Calculated properties

CrBrCl [P4/nmm] / GGA-PBE / formation energy -0.42 eV/atom
HfZrNbN3 [P3m1] / GGA-PBE / formation energy -1.49 eV/atom
ordered Hg0.5Zn0.5Se [P3m1], biaxial ε∥ = -1%, (0001) plane / PBE+D3 / computed band gap 0.00 eV
zinc indium aluminum oxide Zn3InAlO6 [R3m], biaxial ε∥ = +1%, (0001) plane / DFT-LDA / volume 11.3 Å³/atom
cubic antiperovskite La3AlN / PET-MAD-S 1.6 (machine-learned potential) / longitudinal speed of sound in a polycrystal 4.602 km/s / transverse speed of sound in a polycrystal 2.744 km/s / elastic Debye temperature 305.0 K
intermetallic PtNi3 [P2/m], 4 GPa / GGA-PBEsol / density of states within about 0.2 eV of the Fermi level 1.445 states/eV per atom / mean Fermi velocity 2.697 10⁵ m/s / spin polarisation near the Fermi level -53.10 % / largest spin moment on one atom 0.702 μB
tin molybdenum oxide SnMoO5 [I4mm], 1.5 GPa / GGA-PBE / computed smallest direct gap 1.751 eV
CSi5N8 [F-43m] / PET-OMAD-S (machine-learned potential) / shear modulus (Hill average) 179.1 GPa / Young's modulus (Hill average) 451.3 GPa / elastic constant C11 567.0 GPa / elastic constant C12 186.3 GPa / elastic constant C44 172.0 GPa / Poisson's ratio (Hill average) 0.260
wurtzite InP [P63mc], uniaxial [0001] strain of +1.2% / DFT-LDA / energy relative to the unstrained cell 1.337 meV/atom / uniaxial stress, positive in tension 1.435 GPa
GeBi2Te4, 2D form / r²SCAN / electron affinity 4.05 eV
ZrSiO4 [P21/c] / GGA-PBEsol / volume 10.0 Å³/atom [lab value: ZrSiO4 (I41/amd): volume 10.90 Å³/atom (diffraction)]
tungsten hafnium silicide W3HfSi5 [Cm] / r²SCAN / density 10.84 g/cm³ / mean distance to the nearest neighbour 2.560 Å / lattice constant a 8.962 Å / lattice constant b 3.305 Å / lattice constant c 9.365 Å / β of the conventional cell 105.9 °
ordered Ba0.5Ca0.5FCl [P4mm], uniaxial [001] strain of +0.8% / HSE06@PBE / computed smallest direct gap 6.485 eV
zinc-blende SiGe [F-43m], -0.75% biaxial strain in the (001) plane / Tersoff (force field) / volume 21.1 Å³/atom
Hf2CSe2 [I4/mmm], on the lattice of Hf2CS2 / r²SCAN (remark: doubtful) / density of states within about 0.2 eV of the Fermi level 0.088 states/eV per atom
Cu2FCl [P4/mmm], 8 GPa / r²SCAN / volume 12.7 Å³/atom
ordered Ta0.8Nb0.2C [I4/mmm], 2 GPa / GGA-PBE / change in volume -0.625 %
intermetallic Fe4CoPt2Ni [Cm], biaxial ε∥ = -0.75%, (001) plane / optB88-vdW / magnetic moment 1.66 μB/atom
spinel Y2CdS4 / GGA-PBEsol / volume 24.6 Å³/atom
ordered Sn0.5Ge0.5 [P-3m1] / WC / density of states within about 0.2 eV of the Fermi level 0.216 states/eV per atom / mean Fermi velocity 4.155 10⁵ m/s / shear modulus (Hill average) 21.98 GPa / Young's modulus (Hill average) 57.38 GPa / elastic constant C11 74.55 GPa / elastic constant C12 36.78 GPa
CaMnSSe [R3m] / GGA-PBEsol (remark: not the ground state) / density 4.149 g/cm³ / mean distance to the nearest neighbour 2.678 Å / lattice constant a 3.892 Å / lattice constant c 18.86 Å / mean distance from the Ca site to its 6 nearest neighbours 2.838 Å
SnSSe [P-3m1] / PBE+D3(BJ) / elastic constant C33 30.35 GPa / elastic constant C44 11.17 GPa
MoOS [F-43m] / WC / computed band gap 0.17 eV
ordered Ta0.5Nb0.5C [P-6] / GGA-PBEsol / volume 11.9 Å³/atom